Computed values

C$_6$H$_{18}$N$_8$O$_6$S$_2$ (space group P$\bar{1}$), -2.4% biaxial strain in the (001) plane
functional: rVV10
cell volume per atom: 8.8 Å³/atom
experiment: unstrained C6H18N8O6S2 (P-1): volume 9.19 Å³/atom (100 K, diffraction)

Ag2 Hg1 Se1 Si1 Te3 (space group Cm)
functional: DFT-r2SCAN
cell volume per atom: 30.1 Å³/atom

C2N2Se2 (space group P212121)
functional: PET-OMat-S+D3(BJ) (machine-learned potential)
cell volume per atom: 20.3 Å³/atom
experiment: volume 21.17 Å³/atom (125 K, diffraction)

Au4 Zr1 (space group I4/m), +2% biaxial strain in the (001) plane
functional: DFT-r2SCAN
cell volume per atom: 18.2 Å³/atom

Al1 As1 In2 O6 (space group R3)
functional: DFT-r2SCAN
cell volume per atom: 11.9 Å³/atom

Cr3 Sn1 (space group Pm$\bar{3}$n)
functional: DFT-r2SCAN
cell volume per atom: 13.4 Å³/atom

molybdenum triboride (space group R$\bar{3}$m)
functional: TM
cell volume per atom: 9.1 Å³/atom

Ca2 Ni3 Pt1 (space group R$\bar{3}$m)
functional: r²SCAN+rVV10
cell volume per atom: 15.7 Å³/atom

Fe1 Mn1 Zn4 (space group Immm)
functional: DFT-r2SCAN
cell volume per atom: 13.6 Å³/atom

Fe1 Pd2 (space group Pnma)
functional: PET-OMat-S (machine-learned potential)
cell volume per atom: 14.5 Å³/atom

O9 Sr3 Ta2 Ti1 (space group P$\bar{3}$m1), -2.4% uniaxial strain along [11-20]
functional: mBEEF
cell volume per atom: 12.7 Å³/atom

B4 Fe2 Mn1 (space group Immm)
functional: DFT (LDA)
remark: doubtful
cell volume per atom: 7.3 Å³/atom

Al3 Cu2 Ni1 (space group P4/mmm)
functional: PET-OMat-S (machine-learned potential)
cell volume per atom: 12.8 Å³/atom

Ta5Cr2 (space group C2/m)
functional: DFT-r2SCAN
cell volume per atom: 16.2 Å³/atom

chalcopyrite AgAlS2 (space group I-42d), at 3 GPa
functional: DFT-PBEsol
cell volume per atom: 19.9 Å³/atom
experiment: AgAlS2 (I-42d) at ambient pressure: volume 20.80 Å³/atom (diffraction)

Ba1 Fe1 La1 O6 Ta1 (space group Cm)
functional: DFT-PBEsol
cell volume per atom: 13.0 Å³/atom